Within HSE12s+SOC, Pb2Ge3Si3 [Pm] is found to have a volume of 25 Å³ per atom.

As measured, Cd0.5Zn0.5S0.5Se0.5 (wurtzite, P63mc) has a band gap of 2.45 eV (film, 300 K, optical transmission). Within GGA-PBEsol, CdZnSSe [P-4m2] is found to have a calculated band gap of 1.0 eV.

Within GGA-PBEsol, WIr2Cu [I4/mmm] (remark: without LO-TO splitting) is found to have a top optical phonon of 215 cm⁻¹.

orthorhombic Cu₂ZnSnSe₂Te₂ [Fmm2, orthorhombic] was studied in r²SCAN, where its energy of formation equals -0.4 eV per atom.

trigonal Sc₂CuGa₃ [P3m1, trigonal] was studied in HISS, where its volume equals 17 Å³ per atom.

Within HSEsol, monoclinic NbTi₃Si₄ [Pm, monoclinic] is found to have a density of states within about 0.2 eV of the Fermi level of 0.361 states/eV per atom.

Within r2SCAN+D3(BJ), rhombohedral Sn₃SSe₅ [R3, rhombohedral] is found to have a mean electron mass of 0.34 electron masses.

Within AM05, tetragonal NbCu [P4/mmm, tetragonal] is found to have a density of states within about 0.2 eV of the Fermi level of 0.887 states/eV per atom, a mean Fermi velocity of 5.020 10⁵ m/s, a Drude plasma energy (mean over directions) of 7.509 eV, a Drude plasma energy (in the basal plane) of 8.353 eV, a Drude plasma energy (along c) of 5.441 eV and a resistivity times mean free path, ρλ (mean over directions) of 5.680 10⁻¹⁶ Ω m².

Within r²SCAN, tetragonal BaSr₃Ti₄O₁₂ [P4/mmm, tetragonal] is found to have a lowest optical phonon at the zone centre (negative if imaginary) of -135.4 cm⁻¹, a mean electronic relative permittivity of 5.741, a long-wavelength refractive index (mean over directions) of 2.396 and a birefringence (extraordinary less ordinary index) of 0.002.

hexagonal ZnNi₂In [P6₃/mmc, hexagonal] was studied in GGA-PBEsol, where its energy of formation equals -0.2 eV per atom.

Within GGA-PBEsol, In3Ga5P8 [R3m] (remark: without LO-TO splitting) is found to have a top optical phonon of 378 cm⁻¹.

Within MS1, tetragonal KCuGaBO₄ [I4̄, tetragonal] is found to have a volume of 11 Å³ per atom.

Within GGA-PBEsol, monoclinic Ta₂VCo₂Mo [C2/m, monoclinic] is found to have an elastic Debye temperature of 380.5 K.

Within r²SCAN, trigonal BaLaNi₂Bi₂ [P3̄m1, trigonal] is found to have a lowest optical phonon at the zone centre (negative if imaginary) of 43.31 cm⁻¹.

trigonal VTe₂ [P3̄m1, trigonal] (+1.2% [11̄00]/[0001] shear strain) was studied in HSE06+D3(BJ), where its net moment equals 0.5 μB per atom.

tetragonal K₂MgGeTe₄ [I4̄2m, tetragonal] was studied in HSE06, where its calculated band gap equals 1.5 eV.

When GaP0.5As0.5 (alloy, F-43m) is measured, the thermal conductivity is 0.14 W/(cm K) (polycrystal, 273 K, Te-, Se- or Si-doped, n = 2-4e18 cm-3). Within GGA-PBEsol, trigonal Ga₂PAs [P3m1, trigonal] is found to have a lowest optical phonon at the zone centre (negative if imaginary) of 63.88 cm⁻¹, a mean lattice thermal conductivity at 300 K of 35.77 W/(m K), a lattice thermal conductivity across the c axis at 300 K of 38.01 W/(m K), a lattice thermal conductivity along the c axis at 300 K of 31.27 W/(m K) and a mean lattice thermal conductivity at 300 K with a single isotope of each element of 36.71 W/(m K).

Experimentally, Ga0.5In0.5Sb (alloy, F-43m) has a band gap of 0.34 eV. tetragonal InGaSb₂ [P4̄m2, tetragonal] was studied in r²SCAN (remark: doubtful: the gap is so narrow that the bands may be crossed or inverted), where its calculated band gap equals 0.1 eV.

rhombohedral Ca₃Al₂Se₆ [R3, rhombohedral] was studied in HSE12s, where its calculated smallest direct gap equals 2.488 eV.

Within HSE06+D3, monoclinic Bi₂Se₂IBr [Pm, monoclinic] (+2.4% [001] uniaxial strain, lateral dimensions fixed) is found to have a lowest optical phonon at the zone centre (negative if imaginary) of 37.91 cm⁻¹.

Within r²SCAN, Ti6O [P-31m] (+2% biaxial strain in the (11-20) plane, other dimensions held) is found to have a mean distance to the nearest neighbour of 2.108 Å, a shortest distance from Ti to its first shell of neighbours of 2.095 Å and a longest distance from Ti to its first shell of neighbours of 2.119 Å.

Within TM, rhombohedral MgB₂SiO₆ [R3̄, rhombohedral] is found to have a volume of 8 Å³ per atom.

SrPtTeO6 [P312] (-4.5% biaxial strain in the (0001) plane, other dimensions held) was studied in r2SCAN+D3(BJ), where its energy relative to the unstrained cell equals 68.77 meV/atom and its mean in-plane stress, positive in tension equals -19.00 GPa.

Within HSE06, cubic BaSrMg₄ [F4̄3m, cubic] is found to have a density of states within about 0.2 eV of the Fermi level of 0.769 states/eV per atom.